compound, space group, case, functional, average volume per atom [Å^3/atom], experiment
PtCu3, P63/mmc, -, PBEsol, 12.4, -
SnMo2S5Se, Cm, -, r²SCAN+rVV10, 20.8, -
CdCuOS, "P4/nmm, #129", (100) in-plane biaxial strain of +1.5%, PBEsol, 16.1, -
ScGaAu2O6, "P2/m, #10", -, MACE-MPA-0 (machine-learned potential), 12.9, -
Zr2PdNiCu2In2, "P-4m2, #115", -, OFR2, 16.2, -
Zr5Al, "Cmmm, #65", -, HSE06, 21.8, -
MgGeSe3, "R-3, #148", -, LDA, 21.9, -
ZrTiSi, "I4/mmm, #139", -, r²SCAN, 17.6, -
Hf3ZrC4, "Pm-3m, #221", -, LDA, 12.1, -
Ca3PBr3, "Pm-3m, #221", [001] axis strained uniaxially by -1%, r²SCAN, 28.6, -
rocksalt CdS, "Fm-3m, #225", (111) in-plane biaxial strain of +2%, MACE-MPA-0 (machine-learned potential), 21.3, unstrained CdS (F-43m): volume 24.81 Å³/atom (diffraction)
wurtzite BP, P63mc, -3% biaxial strain in the (0001) plane, PET-OMAD-S (machine-learned potential), 11.0, unstrained BP (F-43m): volume 11.68 Å³/atom (diffraction)
BaCrF6, R-3m, -1% biaxial strain in the (0001) plane, r²SCAN, 13.7, unstrained BaCrF6 (R-3m): volume 13.83 Å³/atom (diffraction)
VIrCo, "P6_3/mmc, #194", (0001) in-plane biaxial strain of -1.5%, r²SCAN, 12.0, -
BeAg2SnTe4, "I-4, #82", -, r²SCAN, 30.3, -
MgYAu2Zn2, "P-3m1, #164", -, LDA, 17.9, -
ZrNbAl, "I4/mmm, #139", -, PBEsol, 19.0, -
Tl2HfZrS4Cl2, Pm, -, r²SCAN, 26.8, -
Nb2O2IBr3, "P1, #1", -, HSE06+D3(BJ), 22.9, -
In4PAsSb2, "R3m, #160", at 0.5 gigapascals, GAM, 33.0, -
Ag3Au3O4, "R-3m, #166", -, PBEsol, 16.0, -
KCuCl2, "I-42d, #122", -, HSE06, 25.5, -
AlSi3C3N, "Pm, #6", -, PET-OMat-S (machine-learned potential), 10.6, -
Zr3Ti3Ge2As, P-62m, -, r²SCAN, 17.9, -